DFT results

Q: What does HSE06 give for the (11-20) surface of rhombohedral Ba6SrZr(BO3)6 in R-3 (top layer a half-occupied layer of Ba2O2, then Ba, from the bulk band edges)?
A: The ionization energy is 4.67 eV.

Q: What does HSE06 give for the (110) surface of zinc-blende CdTe in F-43m (ending in CdTe over CdTe, from the bulk band edges)?
A: The ionization energy is 5.73 eV.
As measured, it has an ionisation energy of 5.8 eV ((110) face).

Task: estimate the r2SCAN result for the (210) surface of cubic ordered In0.75Ga0.25P in P-43m (top layer P, then InGa, from the bulk band edges).
Answer: ionization energy 5.14 eV

Task: estimate the HSE06 result for the (10-1) surface of triclinic Na4CoO4 in P-1 (top layer Na, then NaO, from the bulk band edges).
Answer: ionization energy 5.06 eV

Task: estimate the r2SCAN+rVV10 result for the (101) surface of tetragonal ordered Cd0.5Zn0.5Se in I-42d (top layer a half-occupied layer of Se, then Zn, from the bulk band edges).
Answer: ionization energy 6.48 eV

Q: What does r2SCAN give for the (010) surface of Cu2CdGeSe3S in Cm (ending in half a plane of CuSe over CuSe, from the bulk band edges)?
A: The ionization energy is 5.49 eV.

Task: estimate the HSE06 result for the (1-11) surface of triclinic Zr3(AsO4)4(O2)2 in P-1 (top layer O, then 2 O (out of 3 O), O (out of 3 O) and As, from the bulk band edges).
Answer: ionization energy 9.27 eV

Task: estimate the HSE06 result for the (0001) surface of WSeS in P-3m1 (ending in Se over W, Se and S, from the bulk band edges).
Answer: ionization energy 5.32 eV

Q: What does r2SCAN+rVV10 give for the (101) surface of orthorhombic AgGaTeS in I212121 (top layer Ag, then S, from the bulk band edges)?
A: The ionization energy is 5.48 eV.

Q: What does HSE06 give for the (010) surface of orthorhombic Sr2CoRhO5 in Cmc21 (top layer a half-occupied layer of O, then Co, from the bulk band edges)?
A: The ionization energy is 5.48 eV.

Task: estimate the HSE06 result for the (114) surface of tetragonal TbBi2O4Br in P4/mmm (top layer BiO2, then TbBr, from the bulk band edges) (remark: 4f levels left out).
Answer: ionization energy 6.06 eV

Q: What does r2SCAN give for the (001) surface of Ruddlesden-Popper strontium orthostannate in I4/mmm (top layer O, then Sr, from the bulk band edges)?
A: The ionization energy is 4.62 eV.

Task: estimate the r2SCAN+U result for the (001) surface of orthorhombic Cs2KTiF6 in Immm (top layer KTiF4, then F, from the bulk band edges).
Answer: ionization energy 3.17 eV

Q: What does HSE06 give for the (10-11) surface of trigonal SrIr2P2 in P3221 (top layer SrIr, then P, from the bulk band edges)?
A: The ionization energy is 3.41 eV.

Q: What does r2SCAN give for the (0001) surface of rhombohedral In6IrO12 in R-3 (top layer 3 O, then 3 O and 3 In, from the bulk band edges)?
A: The ionization energy is 6.59 eV.

Q: What does r2SCAN give for the (111) surface of DyNiBi in F-43m (ending in Dy over Ni, from the bulk band edges) (remark: 4f levels left out)?
A: The ionization energy is 3.04 eV.